DFT results

According to PBE, a 2D form of vanadium telluride VTe<sub>2</sub> has a magnetization M of 0.33 μB/atom.
At the r2SCAN level, antiperovskite Mn<sub>3</sub>GaC [Pm-3m, No. 221] shows a magnetization M of 1.29 μB/atom. When Mn3GaC (Pm-3m) is measured, the saturation moment per atom is 0.6622 μB (powder, in a saturating field, 4.2 K, high-field magnetisation).